Simulation summary

Cd<sub>2</sub>GeSe<sub>4</sub> in I-4, no. 82 was studied in r2SCAN+rVV10, where its crystal density equals 5.51 g/cm3 and its cohesive energy E<sub>c</sub> equals 3.06 eV atom⁻¹.
Within r2SCAN+rVV10, Sr<sub>3</sub>CaAg<sub>2</sub>O<sub>6</sub> in Cm, no. 8 is found to have an E<sub>form</sub> of -2.2 eV atom⁻¹.
Within r2SCAN+rVV10, Sb3S4Cl in P21/m (remark: without LO-TO splitting) is found to have a highest Γ-point phonon frequency of 341 cm-1.
Experiment gives SnSb (Fm-3m) a volume of 28.79 Å³/atom (diffraction). Within rVV10, SnSb in P-3m1, no. 164 is found to have a V/N of 32 Å3/atom.
SrPbO<sub>2</sub> in P2<sub>1</sub>/m, no. 11 was studied in HSE06 hybrid DFT, where its calculated band gap equals 3.2 eV.
Within r2SCAN meta-GGA, Hf2TcIr in Fm-3m is found to have a magnetic moment of 0.0 μB per atom.
B1 YSe was studied in linear response in PBEsol, where its EPC constant λ equals 0.75.
Within r2SCAN meta-GGA, ZrRhSb in F-43m is found to have an E<sub>form</sub> of -1.1 eV atom⁻¹.
Within r2SCAN meta-GGA, Rb<sub>2</sub>Cd<sub>2</sub>Si<sub>2</sub>O<sub>7</sub> in P-31m, no. 162 is found to have a calculated band gap of 3.2 eV.
Within HSE06 hybrid DFT, Cs<sub>2</sub>TaO<sub>3</sub>F in I4mm, no. 107 is found to have a calculated lowest direct bandgap of 4.55 eV and a bandgap calculated with spin–orbit coupling (SOC) of 3.69 eV.
In the lab, BiOI (P4/nmm) shows a band gap of 1.8 eV (PbFCl type, approximate). matlockite-type BiOI was studied in an optimally tuned hybrid with spin-orbit coupling, where its calculated band gap equals 2.3 eV.
Ga3B5P6O24(PO4)2 in P-4 was studied in r2SCAN meta-GGA, where its V/N equals 12 Å3/atom.